| formula | symmetry | system | experiment | method | volume [Å³ per atom] |
|---|---|---|---|---|---|
| Pd4In3Sn3 | P-1 | - | - | r²SCAN | 20.5 |
| La2CoNiC | P4/mmm | - | - | r2SCAN+rVV10 | 19.6 |
| ordered SnS$_{0.2}$Se$_{0.6}$Te$_{0.2}$ | I4mm | +1% uniaxial strain along [001] | - | r²SCAN | 28.6 |
| W2AlInS8 | Cm | - | - | HSE | 20.2 |
| Cd$_{2}$NiC$_{10}$N$_{4}$O$_{8}$H$_{14}$Cl$_{4}$ | P-1 | - | - | BEEF-vdW | 13.0 |
| MoRh intermetallic | Cmmm | - | - | r²SCAN | 14.7 |
| MnS$_{2}$ (manganese disulphide) | P-3m1 | +3.6% biaxial strain in the (0001) plane | unstrained MnS2 (Pa-3): volume = 18.76 Å³/atom (diffraction) | rev-vdW-DF2 | 17.7 |
| Al$_{2}$V$_{3}$Mo$_{2}$ intermetallic | R-3m | - | - | MACE-MPA-0 (machine-learned potential) | 14.5 |
| CS$_{14}$ | R-3m | -1.5% biaxial strain in the (0001) plane | unstrained CS14 (R-3m): volume = 25.30 Å³/atom (diffraction) | PET-OMAD-S+D3(BJ) (machine-learned potential) | 22.1 |
| SrNbPSe$_{2}$ | P4/mmm | - | - | r²SCAN | 25.2 |
| L10 NiPt | P4/mmm | - | - | WC | 12.9 |
| NbMo$_{2}$Se$_{4}$Te$_{2}$ | P-6m2 | - | - | r2SCAN+D3(BJ) | 23.0 |
| TaIr$_{2}$Al$_{5}$ intermetallic | I4/mmm | - | - | GGA-PBEsol | 14.8 |
| cobalt nickel vanadium antimonide CoNiV$_{2}$Sb$_{4}$ | P-3m1 | -0.75% biaxial strain in the (0001) plane | - | r²SCAN | 18.1 |
| barium strontium lead telluride Ba$_{2}$SrPbTe$_{4}$ | P2/m | - | - | PET-OMat-S (machine-learned potential) | 40.6 |
| Co2PdFe4 | I4mm | -1.6% biaxial strain in the (110) plane | - | r²SCAN | 11.9 |